We ran PBE on Hf2Si2SeS (space group P4mm) (remark: doubtful) and found that its Hill-averaged shear modulus GH is 75.60 GPa, its VRH Young's modulus is 184.9 GPa, its elastic tensor component C11 is 245.7 GPa, its elastic tensor component C12 is 69.57 GPa, its elastic tensor component C13 is 82.28 GPa and its elastic tensor component C33 is 111.2 GPa.

When delafossite AlCuO2 (space group R-3m) is calculated with WC (remark: doubtful), the mh* (harmonic average over directions) is 1.555 m0. When it is measured, the hole mass is 0.6 m_e (delafossite 3R, single crystal, in the basal plane, 300 K, ARPES).

We ran r2SCAN+rVV10 on simple cubic Sn and found that its Hill-averaged shear modulus GH is 18.71 GPa, its VRH Young's modulus is 50.59 GPa, its elastic tensor component C11 is 140.5 GPa, its elastic tensor component C12 is 15.26 GPa, its elastic tensor component C44 is 5.70 GPa and its polycrystalline Poisson's ratio ν (Hill average) is 0.352. Experiment gives Sn (I41/amd) a shear modulus of 19 GPa (single crystal), a Young's modulus of 44.3 GPa (298 K, commercially pure) and a Poisson's ratio of 0.33 (293 K, annealed).

When NaCl-type BrLi (at 1.5 GPa) is calculated with PBE+D3(BJ) (remark: doubtful), the mh* (harmonic average over directions) is 0.957 m0.

We ran PBE on CoGe2Pt (space group Pmc21) and found that its volume is 15 Å3/atom.

When zinc-blende GaAs (space group F-43m) (+4.5% shear strain between [110] and [001]) is calculated with MACE-MPA-0 (machine-learned potential), the energy relative to the unstrained structure is 6.831 meV per atom and the shear stress τ is 2.053 GPa.

We ran r²SCAN on a 2D form of Br2HfN2Zr (uniaxial ΔL/L0 = +6% along the in-plane direction orthogonal to a shortest lattice vector) (remark: doubtful) and found that its valence band maximum below the vacuum level is 6.6 eV.

When NbSiC2 (space group P63mc) (at 20 GPa) is calculated with PBE, the N(E) within ~0.2 eV of EF is 0.403 states/eV per atom.